Relaxed structures from a DFT study of Fe on Zn's site in ZnS (F-43m)

They can include metastable forms and reference structures, such as a clean host or a free molecule. Learned potentials proposed many of the starting structures, and made any amorphous part.

A periodic cell (FeS27Zn26, charge -1, net moment 3 μB), relaxed in HSE06:
54
Lattice="-8.0852 0 8.0852 0 8.0852 8.0852 -8.0852 8.0852 0" pbc="T T T"
Fe -8.085 8.084 0.001
S -4.041 4.042 4.043
S -6.735 6.734 4.038
S -9.435 9.432 4.037
Zn -5.394 5.398 5.394
Zn -8.085 8.091 5.377
Zn -10.777 10.782 5.393
S -6.735 4.036 6.737
S -9.432 6.736 6.738
S -4.036 6.733 6.736
S -12.132 9.432 6.736
S -6.736 9.431 6.739
S -9.435 12.132 6.737
Zn -8.085 5.383 8.086
Zn -10.792 8.09 8.085
Zn -5.377 8.091 8.085
Zn -13.496 10.764 8.114
Zn -8.085 10.798 8.085
Zn -10.761 13.499 8.115
S -9.434 4.035 9.436
S -12.132 6.733 9.435
S -6.736 6.736 9.433
S -14.823 9.429 9.433
S -9.432 9.431 9.434
S -4.036 9.433 9.437
S -12.128 12.126 9.429
S -6.734 12.131 9.435
S -9.427 14.822 9.431
Zn -10.776 5.399 10.776
Zn -13.493 8.117 10.762
Zn -8.085 8.09 10.793
Zn -16.142 10.765 10.76
Zn -10.787 10.792 10.787
Zn -5.393 10.782 10.778
Zn -13.469 13.474 10.786
Zn -8.112 13.498 10.762
Zn -10.759 16.144 10.758
S -9.433 6.734 12.135
S -12.127 9.429 12.129
S -6.734 9.431 12.134
S -14.825 12.125 12.128
S -9.428 12.126 12.13
S -12.127 14.827 12.128
Zn -10.762 8.118 13.494
Zn -13.468 10.791 13.469
Zn -8.113 10.765 13.495
Zn -16.142 13.498 13.494
Zn -10.787 13.473 13.469
Zn -13.496 16.144 13.496
S -9.43 9.43 14.824
S -12.126 12.125 14.828
S -14.826 14.822 14.827
Zn -10.76 10.764 16.141
Zn -13.494 13.499 16.142

A periodic cell (FeS27Zn26, charge +2, net moment 2 μB), relaxed in HSE06:
54
Lattice="-8.0852 0 8.0852 0 8.0852 8.0852 -8.0852 8.0852 0" pbc="T T T"
Zn -2.714 2.696 0.015
Zn -2.72 0.032 2.718
Zn -5.399 2.723 2.688
Zn -0.022 2.695 2.709
Zn -8.07 5.401 2.722
Zn -2.693 5.381 2.693
Zn -5.368 8.072 2.719
S -4.037 4.034 4.046
S -6.733 6.738 4.058
S -9.434 9.429 4.054
Zn -5.367 0.03 5.365
Zn -2.686 2.719 5.4
Zn -10.773 5.402 5.398
Zn -5.392 5.379 5.392
Zn -8.086 8.093 5.406
Zn -2.713 8.076 5.373
Zn -5.398 10.781 5.399
S -6.742 4.021 6.743
S -9.425 6.726 6.743
S -4.058 6.738 6.736
S -12.116 9.426 6.737
S -6.742 9.431 6.743
S -9.421 12.15 6.747
Zn -5.376 2.695 8.06
Zn -13.447 5.401 8.102
Zn -8.085 5.388 8.088
Zn -2.716 5.406 8.064
Zn -10.763 8.091 8.085
Zn -5.404 8.096 8.088
Zn -8.083 10.794 8.088
Fe -8.088 16.151 8.078
S -9.429 4.019 9.43
S -12.112 6.739 9.438
S -6.742 6.729 9.427
S -14.827 9.397 9.428
S -9.427 9.431 9.429
S -4.053 9.43 9.44
S -12.128 12.121 9.433
S -6.744 12.15 9.426
S -9.429 14.838 9.439
Zn -5.401 5.401 10.77
Zn -8.082 8.094 10.766
Zn -10.771 10.782 10.772
S -9.436 6.739 12.115
S -12.126 9.436 12.128
S -6.732 9.43 12.118
S -14.821 12.12 12.128
S -9.438 12.12 12.129
S -12.129 14.81 12.125
Zn -8.102 5.406 13.453
Zn -8.072 10.781 13.459
S -9.43 9.409 14.829
S -12.126 12.119 14.817
S -14.812 14.834 14.827

A periodic cell (FeS27Zn26, charge +2, net moment 4 μB), relaxed in HSE06 with forces of up to 0.17 eV/Å left:
54
Lattice="-8.0852 0 8.0852 0 8.0852 8.0852 -8.0852 8.0852 0" pbc="T T T"
Zn -2.716 2.722 0.035
Zn -5.365 5.372 0.028
Zn -2.721 0.042 2.721
Zn -5.388 2.706 2.698
Zn -0.034 2.723 2.717
Zn -8.058 5.372 2.72
Zn -2.699 5.397 2.7
Zn -5.368 8.068 2.718
S -4.041 4.039 4.043
S -6.739 6.735 4.047
S -9.429 9.426 4.051
Zn -5.364 0.043 5.364
Zn -8.05 2.723 5.369
Zn -2.697 2.705 5.388
Zn -10.776 5.405 5.394
Zn -5.386 5.397 5.385
Zn -0.028 5.372 5.365
Zn -8.085 8.094 5.4
Zn -2.716 8.067 5.37
Zn -5.396 10.785 5.396
S -6.738 4.048 6.739
S -9.432 6.733 6.738
S -4.047 6.735 6.739
S -12.118 9.426 6.74
S -6.738 9.426 6.739
S -9.431 12.118 6.739
Zn -5.369 2.722 8.05
Zn -8.085 5.41 8.085
Zn -2.719 5.373 8.057
Zn -10.77 8.093 8.085
Zn -5.4 8.094 8.086
Zn -8.085 10.781 8.085
Fe -8.083 16.155 8.087
S -9.43 4.047 9.433
S -12.123 6.735 9.433
S -6.737 6.733 9.433
S -14.84 9.411 9.415
S -9.431 9.426 9.433
S -4.051 9.427 9.432
S -12.131 12.12 9.437
S -6.738 12.118 9.433
S -9.423 14.831 9.424
Zn -5.394 5.405 10.776
Zn -8.085 8.093 10.77
Zn -10.775 10.786 10.774
S -9.43 6.735 12.124
S -12.125 9.435 12.129
S -6.739 9.427 12.12
S -14.817 12.12 12.125
S -9.437 12.118 12.133
S -12.127 14.816 12.129
S -9.411 9.409 14.844
S -12.123 12.118 14.818
S -14.83 14.83 14.833

A periodic cell (FeS27Zn26, charge +1, net moment 5 μB), relaxed in DD-RSH-CAM:
54
Lattice="-8.0852 0 8.0852 0 8.0852 8.0852 -8.0852 8.0852 0" pbc="T T T"
Zn -2.717 2.722 0.026
Zn -5.368 5.37 0.028
Zn -2.721 0.037 2.723
Zn -5.385 2.701 2.699
Zn -0.024 2.723 2.716
Zn -8.059 5.371 2.718
Zn -2.696 5.393 2.695
Zn -5.369 8.067 2.715
S -4.042 4.048 4.045
S -6.737 6.739 4.042
S -9.423 9.431 4.047
Zn -5.363 0.036 5.362
Zn -8.062 2.722 5.367
Zn -2.699 2.699 5.387
Zn -10.772 5.4 5.398
Zn -5.39 5.394 5.39
Zn -0.026 5.371 5.368
Zn -8.082 8.087 5.401
Zn -2.714 8.068 5.37
Zn -5.397 10.776 5.399
S -6.742 4.042 6.741
S -9.431 6.74 6.741
S -4.04 6.739 6.737
S -12.125 9.429 6.746
S -6.741 9.432 6.741
S -9.431 12.122 6.737
Zn -5.367 2.724 8.061
Zn -8.084 5.407 8.085
Zn -2.717 5.37 8.056
Zn -10.77 8.088 8.089
Zn -5.4 8.087 8.081
Zn -8.085 10.777 8.085
Fe -8.083 16.152 8.088
S -9.428 4.043 9.429
S -12.129 6.739 9.433
S -6.738 6.742 9.433
S -14.845 9.409 9.407
S -9.428 9.432 9.43
S -4.046 9.428 9.427
S -12.122 12.128 9.442
S -6.738 12.122 9.434
S -9.421 14.839 9.421
Zn -5.399 5.399 10.772
Zn -8.089 8.088 10.771
Zn -10.773 10.774 10.773
S -9.433 6.737 12.13
S -12.128 9.437 12.129
S -6.744 9.431 12.124
S -14.815 12.126 12.133
S -9.44 12.127 12.124
S -12.127 14.809 12.127
S -12.129 12.127 14.817
S -14.833 14.84 14.837
S -9.406 9.407 14.852

A periodic cell (FeS27Zn26, net moment 4 μB), relaxed in DD-RSH-CAM:
54
Lattice="-8.0852 0 8.0852 0 8.0852 8.0852 -8.0852 8.0852 0" pbc="T T T"
Zn -5.38 5.381 0.005
Zn -2.699 0.002 2.701
Zn -5.386 2.694 2.696
Zn -8.084 5.384 2.703
S -4.042 4.042 4.043
S -6.738 6.739 4.04
S -9.432 9.433 4.04
Zn -5.386 0.003 5.385
Zn -8.084 2.706 5.387
Zn -2.699 2.694 5.389
Zn -10.778 5.392 5.39
Zn -5.386 5.402 5.388
Zn -0.001 5.385 5.383
Zn -8.086 8.09 5.389
S -6.734 4.049 6.733
S -9.431 6.736 6.738
S -4.038 6.742 6.739
S -12.131 9.429 6.74
S -6.738 9.431 6.737
S -9.434 12.121 6.734
Zn -10.784 2.709 8.089
Zn -5.385 2.71 8.081
Zn -8.085 5.393 8.085
Zn -2.704 5.382 8.081
Zn -10.779 8.09 8.085
Zn -5.391 8.09 8.086
Zn -8.085 10.784 8.085
Fe -8.083 16.159 8.086
S -9.435 4.049 9.439
S -12.131 6.741 9.432
S -6.737 6.736 9.434
S -9.431 9.432 9.434
S -4.037 9.429 9.432
S -14.806 9.46 9.445
S -12.127 12.126 9.435
S -6.735 12.121 9.438
S -9.455 14.791 9.452
Zn -8.086 2.708 10.784
Zn -10.784 5.401 10.783
Zn -5.391 5.392 10.78
Zn -13.474 8.095 10.783
Zn -8.084 8.09 10.781
Zn -10.78 10.783 10.781
S -9.431 6.738 12.131
S -12.126 9.432 12.129
S -6.737 9.433 12.131
S -14.822 12.126 12.129
S -9.432 12.124 12.129
S -12.127 14.818 12.129
Zn -10.78 8.094 13.474
Zn -13.475 10.783 13.475
S -9.448 9.46 14.812
S -12.126 12.125 14.821
S -14.797 14.79 14.805

A periodic cell (FeS27Zn26, charge -1, net moment 3 μB), relaxed in DD-RSH-CAM:
54
Lattice="-8.0852 0 8.0852 0 8.0852 8.0852 -8.0852 8.0852 0" pbc="T T T"
Fe -0.001 0 0.002
Zn -5.395 2.698 2.696
S -4.038 4.044 4.042
S -6.734 6.736 4.04
S -9.438 9.433 4.037
Zn -5.395 5.394 5.392
Zn -8.085 8.092 5.378
Zn -10.777 10.781 5.393
S -6.735 4.038 6.739
S -9.431 6.737 6.738
S -4.039 6.73 6.732
S -12.131 9.433 6.735
S -6.735 9.431 6.74
S -9.437 12.134 6.736
Zn -8.086 5.383 8.087
Zn -10.793 8.089 8.085
Zn -5.373 8.09 8.085
Zn -13.492 10.767 8.112
Zn -8.086 10.797 8.084
Zn -10.765 13.497 8.113
S -9.436 4.035 9.435
S -12.131 6.733 9.436
S -6.735 6.739 9.432
S -14.811 9.444 9.445
S -9.431 9.431 9.432
S -4.04 9.439 9.44
S -12.127 12.127 9.43
S -6.732 12.131 9.433
S -9.439 14.807 9.447
Zn -10.774 5.399 10.776
Zn -13.491 8.115 10.764
Zn -8.086 8.088 10.793
Zn -16.145 10.766 10.763
Zn -10.787 10.79 10.787
Zn -13.469 13.474 10.786
Zn -8.107 13.492 10.766
Zn -10.763 16.146 10.759
S -9.435 6.735 12.137
S -12.127 9.429 12.129
S -6.734 9.43 12.134
S -14.825 12.125 12.127
S -9.43 12.128 12.129
S -12.125 14.828 12.127
Zn -10.765 8.116 13.493
Zn -13.468 10.79 13.47
Zn -8.109 10.769 13.49
Zn -16.143 13.494 13.491
Zn -10.788 13.473 13.471
Zn -13.492 16.144 13.494
S -9.439 9.445 14.808
S -12.126 12.124 14.83
S -14.814 14.811 14.813
Zn -10.762 10.763 16.143
Zn -13.491 13.496 16.142

A periodic cell (FeS27Zn26, charge +2, net moment 2 μB), relaxed in DD-RSH-CAM:
54
Lattice="-8.0852 0 8.0852 0 8.0852 8.0852 -8.0852 8.0852 0" pbc="T T T"
Zn -2.709 2.7 0.012
Zn -2.715 0.025 2.711
Zn -5.396 2.712 2.692
Zn -0.022 2.698 2.705
Zn -8.071 5.396 2.717
Zn -2.695 5.39 2.697
Zn -5.37 8.078 2.715
S -4.038 4.035 4.046
S -6.735 6.738 4.051
S -9.431 9.427 4.051
Zn -5.375 0.022 5.37
Zn -8.078 2.699 5.379
Zn -2.689 2.709 5.396
Zn -10.774 5.398 5.396
Zn -5.389 5.387 5.39
Zn -8.084 8.09 5.406
Zn -2.708 8.084 5.378
Zn -5.395 10.784 5.399
S -6.738 4.029 6.737
S -9.427 6.724 6.741
S -4.052 6.739 6.739
S -12.12 9.424 6.741
S -6.741 9.436 6.742
S -9.426 12.144 6.743
Zn -5.38 2.698 8.058
Zn -13.451 5.396 8.098
Zn -8.086 5.385 8.088
Zn -2.713 5.401 8.065
Zn -10.764 8.089 8.087
Zn -5.403 8.094 8.088
Fe -0.006 8.073 8.07
Zn -8.081 10.798 8.089
S -9.435 4.027 9.435
S -12.118 6.738 9.434
S -6.742 6.728 9.428
S -9.427 9.436 9.429
S -4.049 9.43 9.436
S -12.13 12.12 9.433
S -6.737 12.143 9.432
S -14.804 9.435 9.453
S -9.451 14.806 9.461
Zn -5.401 5.399 10.771
Zn -8.083 8.093 10.768
Zn -10.769 10.783 10.776
S -9.431 6.74 12.122
S -12.126 9.436 12.127
S -6.737 9.429 12.125
S -14.823 12.118 12.125
S -9.433 12.122 12.128
S -12.128 14.813 12.126
Zn -8.097 5.401 13.456
S -9.452 9.442 14.808
S -12.124 12.119 14.821
S -14.791 14.802 14.807

A periodic cell (FeS27Zn26, charge +2, net moment 4 μB), relaxed in DD-RSH-CAM:
54
Lattice="-8.0852 0 8.0852 0 8.0852 8.0852 -8.0852 8.0852 0" pbc="T T T"
Zn -2.714 2.719 0.026
Zn -5.369 5.376 0.025
Zn -2.719 0.033 2.72
Zn -5.389 2.703 2.696
Zn -0.026 2.72 2.715
Zn -8.061 5.377 2.716
Zn -5.374 8.073 2.711
S -4.042 4.039 4.044
S -6.738 6.737 4.046
S -9.43 9.428 4.047
Zn -5.365 0.033 5.366
Zn -8.059 2.719 5.371
Zn -2.695 2.703 5.39
Zn -10.777 5.402 5.394
Zn -5.388 5.397 5.389
Zn -0.024 5.376 5.369
Zn -8.088 8.095 5.398
Zn -2.71 8.073 5.375
Zn -5.395 10.786 5.395
S -6.74 4.041 6.74
S -9.432 6.731 6.739
S -4.045 6.738 6.739
S -12.123 9.428 6.74
S -6.738 9.425 6.739
S -9.429 12.121 6.741
Zn -5.37 2.72 8.058
Zn -8.085 5.406 8.085
Zn -2.716 5.376 8.06
Zn -10.772 8.095 8.083
Zn -5.398 8.095 8.088
Zn -8.085 10.783 8.085
Fe -8.082 16.152 8.088
S -9.429 4.042 9.431
S -12.124 6.737 9.432
S -6.737 6.732 9.433
S -14.844 9.412 9.411
S -9.431 9.425 9.433
S -4.046 9.428 9.431
S -12.126 12.122 9.437
S -6.74 12.121 9.431
S -9.422 14.834 9.421
Zn -10.781 5.396 10.782
Zn -5.393 5.402 10.777
Zn -8.082 8.095 10.773
Zn -10.775 10.786 10.775
S -9.43 6.738 12.126
S -12.127 9.429 12.129
S -6.739 9.428 12.125
S -14.819 12.122 12.129
S -9.435 12.121 12.128
S -12.127 14.813 12.128
S -9.408 9.409 14.848
S -12.127 12.121 14.821
S -14.833 14.834 14.835
